First-principles data

crystal & space group & system & theory & remark & result & measured \\
\hline
AgCuN$_2$Ti$_4$Zr$_2$ & I4/mmm & - & PET-MAD-S 1.6 (machine-learned potential) & - & Debye temperature (elastic) 403.2 K & - \\
Cd$_2$CsP$_2$Rb & P4mm & -0.8% equibiaxial strain in (001) & HSE06 & - & volume 29.1 A^3/atom & - \\
ordered Sb$_2$Te$_{0.5}$Se$_{2.5}$ & Cm & - & BEEF-vdW & - & calculated E$_g$ 0.41 eV & - \\
CoO$_6$Pt$_3$ & Cmmm & - & r2SCAN+rVV10 & not the ground state & maximum site-projected spin moment 2.663 μB & - \\
ordered Ta$_{2.5}$Nb$_{0.5}$N$_5$ & Amm2 & - & r²SCAN & - & hole eff. mass (directional harmonic avg.) 0.555 mₑ; maximum phonon frequency at Γ (simulation cell) 888.4 cm-1; alloy formation enthalpy from the Cmcm parent compounds Ta$_3$N$_5$ and Nb$_3$N$_5$ 1.659 meV per atom & - \\
GaPdTe$_4$ & P$\bar{1}$ & - & PBEsol+DMFT & - & calculated E$_g$ 0.00 eV & - \\
Al$_3$Ca$_2$Mg & R$\bar{3}$m & - & PET-MAD-S 1.6 (machine-learned potential) & - & volume 22.8 A^3/atom & - \\
Ba$_2$AlTaO$_6$ (barium aluminum tantalate) & Fm$\bar{3}$m & in the unit cell of Sr$_2$AlTaO$_6$ & r²SCAN & - & wavenumber of the lowest-lying optical phonon at the Brillouin zone centre (negative if imaginary) 157.2 cm-1; direction-averaged optical dielectric constant 4.363; long-wavelength refractive index n$_∞$ averaged over polarisation directions 2.089; linear birefringence (e-ray index minus o-ray index) 0.000 & - \\
B2PSb & P-4m2 & - & HSE06 & without LO-TO splitting & highest Γ-point phonon frequency 733 cm-1 & - \\
fergusonite lanthanum niobate & - & +2.4% equibiaxial strain in (001) & r²SCAN & - & calculated E$_g$ 4.66 eV & LaNbO4 (C2/c): optical gap = 4.35 eV (from a fit that allows for excitons, at an unstated temperature, by diffuse reflectance, on a powder) \\
Cu$_2$STe$_3$Y$_2$ & Cm & - & r²SCAN & - & ΔH$_f$ -1.16 eV/atom & - \\
CaSnO$_3$ (calcium stannate) & Imma & - & r²SCAN & - & static relative permittivity 41.8 & CaSnO3 (Pnma): static permittivity = 14 (ceramic) \\
AlCa$_3$In$_2$ & P4/mmm & - & rev-vdW-DF2 & - & mean density of states in a window of roughly ±0.2 eV centred on E$_F$ 0.487 states/eV per atom & - \\
CHfNTi & Pmm2 & - & PBEsol+DMFT & doubtful: differences from other cells or methods may come from unequal k-meshes, smearings or other settings & effective mass enhancement 1.118 & - \\
PbSe$_6$Si$_2$Sn & P312 & - & rVV10 & - & ΔH$_f$ -0.38 eV/atom & - \\
Pb$_2$S$_5$Te$_2$Zn$_5$ & R3m & in the unit cell of Cd$_2$Zn$_5$S$_5$Te$_2$ & HSE06 & - & calculated E$_g$ 1.27 eV & - \\